PtGe2 in Pnnm | PET-MAD-S 1.6 (machine-learned potential) | volume per atom 17.8 A^3/atom [measured: volume = 17.39 Å³/atom (diffraction)]
BaMgGe in Pnma | GAM (remark: doubtful: it relaxed to a cell whose proportions differ from the given one's by over 8%) | volume per atom 29.8 A^3/atom [measured: BaMgGe (P4/nmm): volume = 28.42 Å³/atom (diffraction)]
CsRbZn<sub>2</sub>Bi<sub>2</sub> in P4mm, #99 | MACE-MPA-0 (machine-learned potential) | volume per atom 36.4 A^3/atom
PdAg<sub>5</sub> in Cmmm, #65, +0.8% (100) biaxial strain | PET-MAD-S 1.6 (machine-learned potential) | volume per atom 17.1 A^3/atom
ZnTlAs<sub>3</sub>O<sub>6</sub> in R3, #146 | OFR2 | volume per atom 17.2 A^3/atom
KBeP in P6<sub>3</sub>/mmc, #194 | r²SCAN | volume per atom 20.8 A^3/atom
In4Bi3Se in I-42m | r2SCAN+SOC | volume per atom 37.8 A^3/atom
3R-molybdenum disulfide in R3m, #160, -1% strain applied along the [1-100] axis | r2SCAN+D3(BJ) | volume per atom 17.7 A^3/atom [measured: unstrained MoS2 (R3m): volume = 17.61 Å³/atom (diffraction)]
ordered AuCd<sub>0.5</sub>Zn<sub>0.5</sub> in P4/mmm, #123 | LDA | volume per atom 16.3 A^3/atom
Ca<sub>2</sub>IrCuC in P4/mmm, #123 | HSEsol | volume per atom 19.3 A^3/atom
YNi<sub>2</sub>SiP in I4mm, #107 | r2SCAN+rVV10 | volume per atom 14.2 A^3/atom
CuZn<sub>2</sub>GaTe<sub>4</sub> in I-42m, #121, +0.8% (100) biaxial strain | optB88-vdW | volume per atom 28.9 A^3/atom
In<sub>2</sub>Al<sub>3</sub>As<sub>3</sub>P<sub>2</sub> in R3m, #160, under an applied pressure of 3 GPa | r²SCAN | volume per atom 23.1 A^3/atom
Ca<sub>3</sub>SbBr<sub>3</sub> in Pm-3m, #221 | PBEsol | volume per atom 31.3 A^3/atom
Nb<sub>5</sub>Pb in P2/m, #10 | PET-OMat-S (machine-learned potential) | volume per atom 19.2 A^3/atom
HfNi6Ga in P4/mmm | HSE06 | volume per atom 11.8 A^3/atom
CdSe in Fm-3m, +2% biaxial strain in the (001) plane | optB88-vdW | volume per atom 24.2 A^3/atom [measured: unstrained CdSe (P63mc): volume = 28.05 Å³/atom (diffraction)]
Nb3Ru4Cu in I4/mmm | PBEsol | volume per atom 14.7 A^3/atom
TiRu2MoN4 in P3m1 | PET-OMat-S (machine-learned potential) | volume per atom 10.2 A^3/atom
Mg2Cd5Se7 in R3m | MACE-MPA-0+D3(BJ) (machine-learned potential) | volume per atom 28.1 A^3/atom
Ba<sub>3</sub>Sc<sub>2</sub>ZrS<sub>9</sub> in P-3m1, #164 | HSE06 | volume per atom 25.0 A^3/atom
Sc<sub>2</sub>RuPd in Fm-3m, #225 | PBEsol | volume per atom 16.5 A^3/atom
LaYRhNi in Amm2 | PBEsol | volume per atom 21.0 A^3/atom
Y<sub>3</sub>Mg<sub>2</sub>In in P4/mmm, #123 | r²SCAN | volume per atom 27.2 A^3/atom